First-principles data

At the BLYP level, orthorhombic YTiO$_3$ shows a bulk modulus of 172 GPa. In the lab, it shows a bulk modulus of 163 GPa (orthorhombic perovskite (GdFeO3 type), 295 K, synchrotron powder XRD in diamond-anvil cell).